Computed values

formula & space group & case & functional & result & measured \\
\hline
CuAu-ordered CuInS2 & P-4m2 & - & WC & bulk elastic modulus 77 GPa & CuInS2 (I-42d): bulk modulus 75 GPa \\
NiAg₈In₅ & Amm2 & - & SOGGA & N(E) within ~0.4 eV of EF 0.333 states/eV per atom & - \\
U₄B₃C₅ & Pmm2 & uniaxial strain ε = +1.2% along [100] & r2SCAN meta-GGA & lattice parameter a 3.272 angstrom; b-axis length 3.629 angstrom; lattice parameter c 11.79 angstrom; volumetric mass density 12.39 g cm⁻³; nearest-neighbor distance averaged over all atoms 1.811 angstrom; shortest C–neighbor distance in the first coordination shell 1.478 angstrom & - \\
GaAlSe₂ & P6̄m2 & - & rev-vdW-DF2 & effective mass of electrons 0.55 m₀ & - \\